Computed values

Task: estimate the r2SCAN result for Ir3 W1 (Pm-3m, No. 221).
Answer: mean atomic volume 14.5 Å³ per atom
Measurements on Ir3 W1 (P63/mmc) find a volume of 14.35 Å³/atom (diffraction).

Task: estimate the r2SCAN result for SrOs2O6 (R32).
Answer: mass per unit volume 8.25 g/cm³, formation energy ΔE_cp relative to the most competing phases 88 meV per atom and cohesive energy E_c 5.50 eV atom⁻¹

Q: What does r²SCAN+rVV10 give for As3 Cs2 Mo3 (P-6m2, No. 187)?
A: The net magnetic moment μ is 0.00 μB per atom.

Q: What does r²SCAN+U+rVV10 give for Ca4 Fe1 O5 (R-3m, No. 166) (remark: the magnetic order is undecided)?
A: The max. atomic moment is 3.56 Bohr magnetons, the saturation magnetic polarisation J_s is 0.36 T and the energy of the lowest non-ferromagnetic order relative to the ferromagnetic state is 0.0 meV per magnetic atom.